Computed values

| compound | symmetry | case | method | remark | result | measured |
|---|---|---|---|---|---|---|
| Ir2Si2Th | P4/nmm | -1.5% biaxial strain in the (001) plane | rev-vdW-DF2 | doubtful | DOS near E_F (about ±0.2 eV) 0.514 states/eV per atom | - |
| NaCuInS3 | Imm2 | - | DFT-r2SCAN | - | DOS near E_F (about ±0.2 eV) 0.360 states/eV per atom | - |
| TiNbMo2 | C2/m | +4.5% shear strain between [001] and [010] | DFT-PBEsol | - | DOS near E_F (about ±0.2 eV) 1.070 states/eV per atom; average band velocity magnitude at E_F 4.673 10⁵ m/s; strain energy 7.753 meV atom⁻¹; shear stress τ 3.429 GPa | - |
| ordered AlIn0.5Ga0.5Se3 | P-3m1 | - | DFT-PBE | - | DOS near E_F (about ±0.2 eV) 0.420 states/eV per atom | - |
| Ti4CN3 | C2/m | - | DFT-r2SCAN | - | DOS near E_F (about ±0.2 eV) 0.356 states/eV per atom | - |
| AlCe2O6Ti | P4/mmm | - | DFT-PBEsol | doubtful | DOS near E_F (about ±0.2 eV) 1.754 states/eV per atom | - |
| As2Be3InP | P-6m2 | - | DFT-PBEsol | - | DOS near E_F (about ±0.2 eV) 0.293 states/eV per atom | - |
| AlCu | R-3m | - | revTPSS | - | DOS near E_F (about ±0.2 eV) 0.305 states/eV per atom; average band velocity magnitude at E_F 9.527 10⁵ m/s | - |
| Ac2ZnHg | Fm-3m | - | DFT-PBEsol | - | DOS near E_F (about ±0.2 eV) 1.024 states/eV per atom; VRH shear modulus G 22.24 GPa; Hill-averaged Young's modulus 58.05 GPa; stiffness matrix element C11 70.54 GPa; stiffness matrix element C12 39.12 GPa; stiffness matrix element C44 28.08 GPa | - |
| CoGe6NiRu | Imm2 | - | DFT-r2SCAN | - | DOS near E_F (about ±0.2 eV) 0.405 states/eV per atom | - |
| Hf2TiCrN4 | P2/m | - | DFT-PBEsol | - | DOS near E_F (about ±0.2 eV) 0.418 states/eV per atom; spin polarization ratio near the Fermi energy -12.52 %; largest on-site spin moment 1.506 Bohr magnetons | - |
| WReS3Se | P3m1 | on the lattice of TiReS3Se | PBE+D3(BJ) | - | DOS near E_F (about ±0.2 eV) 0.455 states/eV per atom | - |
| ClCr2F2N | Pmmm | - | DFT-PBE | - | DOS near E_F (about ±0.2 eV) 0.326 states/eV per atom; spin polarization ratio near the Fermi energy 58.92 %; largest on-site spin moment 2.509 Bohr magnetons | - |
| Al4CuIr | P4/mmm | - | DFT-PBEsol | - | DOS near E_F (about ±0.2 eV) 0.409 states/eV per atom | - |
| fcc Co | - | at 5 GPa | DFT-r2SCAN | - | DOS near E_F (about ±0.2 eV) 0.654 states/eV per atom; average band velocity magnitude at E_F 5.357 10⁵ m/s; spin polarization ratio near the Fermi energy -62.17 %; largest on-site spin moment 1.857 Bohr magnetons | Co (cubic close-packed (fcc), nanocrystalline, Fm-3m): ordered moment = 1.8 μB (film, 21.6 nm, for Co, 300 K, SQUID magnetometry) |
| Ir2LiSn | Fm-3m | - | DFT (LDA) | - | DOS near E_F (about ±0.2 eV) 0.273 states/eV per atom; average band velocity magnitude at E_F 9.161 10⁵ m/s | - |